{"compound": "Sc2Ti2Sn2O", "space_group": "I4/mmm", "system": "N substituting for O, 1 in 5", "method": "HISS", "remark": "doubtful: the cells may differ in a second way, such as a distortion that only some of them made, so their differences needn't come from the stated change", "D(E) averaged from about 0.4 eV below to about 0.4 eV above EF [states/eV per atom]": 0.453}
{"compound": "ZrTiTe3", "space_group": "P-1", "system": "Br substituting for Te (4-fold site), 1 in 18", "method": "r2SCAN+SOC", "D(E) averaged from about 0.4 eV below to about 0.4 eV above EF [states/eV per atom]": 0.714}
{"compound": "ZrTi2N3", "space_group": "P-3m1", "system": "neutral N vacancy (site 2 of 4), 48-atom cell", "method": "SOGGA11", "D(E) averaged from about 0.4 eV below to about 0.4 eV above EF [states/eV per atom]": 0.397}
{"compound": "CuIr2La2", "space_group": "C2/m", "system": "neutral copper vacancy, calculated in a cell of 30 atoms", "method": "r²SCAN", "D(E) averaged from about 0.4 eV below to about 0.4 eV above EF [states/eV per atom]": 0.572}
{"compound": "L10 PtNi", "space_group": "P4/mmm", "method": "rev-vdW-DF2", "D(E) averaged from about 0.4 eV below to about 0.4 eV above EF [states/eV per atom]": 1.561, "spin polarization near EF [%]": -32.49, "largest local spin magnetic moment μ_spin [μB]": 0.678, "expt.": "Ni0.5Pt0.5 (alloy, Fm-3m): ordered moment 0.28 μB (for Ni, magnetic diffuse neutron scattering)"}
{"compound": "Al7CuPt4", "space_group": "R3m", "system": "neutral oxygen in an interstitial position, calculated in a cell of 48 atoms", "method": "BEEF-vdW", "D(E) averaged from about 0.4 eV below to about 0.4 eV above EF [states/eV per atom]": 0.380}
{"compound": "Ti3SiC", "space_group": "Cmcm", "method": "PBEsol", "D(E) averaged from about 0.4 eV below to about 0.4 eV above EF [states/eV per atom]": 0.603}
{"compound": "AgCu7", "space_group": "Cmmm", "system": "neutral C interstitial, 32-atom cell", "method": "LDA", "D(E) averaged from about 0.4 eV below to about 0.4 eV above EF [states/eV per atom]": 0.299}
{"compound": "Hf6MnZn5", "space_group": "Immm", "system": "neutral Hf-on-Zn antisite (next to 8 Hf), 24-atom cell", "method": "HSE06", "D(E) averaged from about 0.4 eV below to about 0.4 eV above EF [states/eV per atom]": 0.446, "spin polarization near EF [%]": -15.56, "total magnetization of the cell [μB]": 4.108, "largest local spin magnetic moment μ_spin [μB]": 1.055}
{"compound": "InAgMg14", "space_group": "P4/mmm", "system": "neutral magnesium vacancy (site 4 of 5), calculated in a cell of 32 atoms", "method": "HSE12", "D(E) averaged from about 0.4 eV below to about 0.4 eV above EF [states/eV per atom]": 0.384}
{"compound": "AuSrF4", "space_group": "I4/mcm", "system": "substitutional selenium on the fluorine site, 1 of 16 replaced", "method": "PBEsol", "D(E) averaged from about 0.4 eV below to about 0.4 eV above EF [states/eV per atom]": 0.388}
{"compound": "ZnCuHf4", "space_group": "P4/mmm", "system": "substitutional platinum on the copper site, 1 of 4 replaced", "method": "revTPSS", "D(E) averaged from about 0.4 eV below to about 0.4 eV above EF [states/eV per atom]": 0.663}
{"compound": "MgLaAu4Zn2", "space_group": "R-3m", "system": "Mn substituting for Mg, 1 in 4", "method": "PBEsol", "D(E) averaged from about 0.4 eV below to about 0.4 eV above EF [states/eV per atom]": 0.442, "spin polarization near EF [%]": -5.38, "total magnetization of the cell [μB]": 3.876, "largest local spin magnetic moment μ_spin [μB]": 3.865}
{"compound": "TaZrHfS6", "space_group": "P3m1", "system": "substitutional bismuth on the tantalum site, 1 of 4 replaced", "method": "HSE06", "D(E) averaged from about 0.4 eV below to about 0.4 eV above EF [states/eV per atom]": 0.149}
{"compound": "Ni5PdCo2", "space_group": "R3m", "system": "substitutional platinum on the nickel site (site 2 of 5), x_Pt = 20%", "method": "r²SCAN", "D(E) averaged from about 0.4 eV below to about 0.4 eV above EF [states/eV per atom]": 1.063, "spin polarization near EF [%]": -71.97, "total magnetization of the cell [μB]": 7.399, "largest local spin magnetic moment μ_spin [μB]": 2.028}
{"compound": "6R-TaS2", "system": "substitutional chromium on the tantalum site (site 1 of 2), 1 of 8 replaced", "method": "LDA", "D(E) averaged from about 0.4 eV below to about 0.4 eV above EF [states/eV per atom]": 0.501, "spin polarization near EF [%]": -5.08, "total magnetization of the cell [μB]": 2.708, "largest local spin magnetic moment μ_spin [μB]": 2.340}
{"compound": "PtCu6Zn", "space_group": "P4/mmm", "system": "neutral Cu vacancy (site 1 of 2), 32-atom cell", "method": "BEEF-vdW", "D(E) averaged from about 0.4 eV below to about 0.4 eV above EF [states/eV per atom]": 0.282}
{"compound": "A15 SnV3", "space_group": "Pm-3n", "method": "HSE06", "D(E) averaged from about 0.4 eV below to about 0.4 eV above EF [states/eV per atom]": 0.875}
{"compound": "LaRhNiSnSb", "space_group": "P4/nmm", "method": "HSE06", "D(E) averaged from about 0.4 eV below to about 0.4 eV above EF [states/eV per atom]": 0.433}
{"compound": "Ti2Sr2O5", "space_group": "P4/mmm", "method": "r²SCAN", "D(E) averaged from about 0.4 eV below to about 0.4 eV above EF [states/eV per atom]": 0.327}
{"compound": "Ga3RhTi2", "space_group": "P6_3/mmc", "method": "HISS", "D(E) averaged from about 0.4 eV below to about 0.4 eV above EF [states/eV per atom]": 0.401}
{"compound": "BaSi", "space_group": "Pnma", "system": "neutral Si vacancy, 32-atom cell", "method": "HSE06", "D(E) averaged from about 0.4 eV below to about 0.4 eV above EF [states/eV per atom]": 0.270}
{"compound": "CaY2Cu2Al7", "space_group": "R-3m", "system": "Cd substituting for Al (6-fold site), 1 in 28", "method": "r2SCAN+rVV10", "D(E) averaged from about 0.4 eV below to about 0.4 eV above EF [states/eV per atom]": 0.373}
{"compound": "AgCoRu6", "space_group": "P4/mmm", "method": "BEEF-vdW", "D(E) averaged from about 0.4 eV below to about 0.4 eV above EF [states/eV per atom]": 1.362}